γ-glycine (C2H5NO2) (P31): theory against experiment

Lattice constant a
- calculated, HSE06+D3: 6.979 Å
- measured: 7.037 Å (295 K, diffraction)
- measured: 7.017 Å (173 K, diffraction)
- measured: 7.011 Å (153 K, diffraction)

Formation energy
- calculated, r²SCAN+rVV10: -0.639 eV/atom
- measured: -528.6 kJ/mol, or -0.5479 eV/atom (formation enthalpy, 298.15 K, Active Thermochemical Tables evaluation)

Lattice constant c
- calculated, HSE06+D3: 5.449 Å
- measured: 5.484 Å (153 K, diffraction)
- measured: 5.483 Å (173 K, diffraction)

Volume
- calculated, r²SCAN+rVV10: 7.47 Å³/atom
- calculated, rVV10: 7.749 Å³/atom
- calculated, HSE06+D3: 7.66 Å³/atom
- calculated, MACE-MPA-0+D3(BJ) (machine-learned potential): 8.152 Å³/atom
- calculated, r²SCAN+D3(BJ): 7.524 Å³/atom
- measured: 7.84 Å³/atom (295 K, diffraction)
- measured: 7.71 Å³/atom (100 K, diffraction)
- measured: 7.80 Å³/atom (173 K, diffraction)
- measured: 7.78 Å³/atom (153 K, diffraction)

Band gap
- calculated, r²SCAN+D4: 5.56 eV
- calculated, r²SCAN+rVV10: 5.50 eV
- calculated, DD-r²SCANH: 9.55 eV
- calculated, LDA: 5.06 eV
- calculated, HSE06: 6.87 eV
- calculated, rVV10: 4.85 eV
- calculated, PBEsol+D3(BJ): 4.99 eV
- calculated, HSE06+D3: 6.94 eV
- calculated, HLE17: 5.70 eV
- calculated, r²SCAN+D3(BJ): 5.55 eV
- measured: 4.86 eV (optical gap, UV-vis transmission)